With PET-OMAD-S (machine-learned potential), we obtain for CuIr (R-3m, no. 166) a bulk modulus of 259 GPa.
With r²SCAN, we obtain for Ga2NAs (R3m, no. 160) a density ρ of 5.651 g/cm3, a nearest-neighbor distance averaged over all atoms of 2.095 Å, a unit-cell edge length a of 3.597 Å, a cell length c of 17.96 Å and a N-site bond length averaged over the 4 nearest neighbours of 2.096 Å.
In experiments on unstrained YNi2B2C (I4/mmm), the plasma energy is 4.25 eV (reflectance and EELS). With PBEsol, we obtain for yttrium nickel borocarbide (YNi2B2C) (I4/mmm, no. 139) (biaxial ε_∥ = +1.2%, (100) plane) an average DOS within approximately ±0.2 eV of the Fermi level of 0.508 states/eV per atom, a polarization-averaged intraband plasma energy of 4.579 eV, a product of resistivity and electron mean free path, averaged over directions of 9.782 10⁻¹⁶ Ω m², a strain energy per atom of 2.575 meV/atom and a mean in-plane stress σ_∥ (positive = tensile) of 3.178 GPa.
With SCAN+rVV10, we obtain for AlBNP (Pmc21, no. 26) (biaxial ε_∥ = +1.5%, (100) plane) a calculated minimum vertical band gap of 1.436 eV.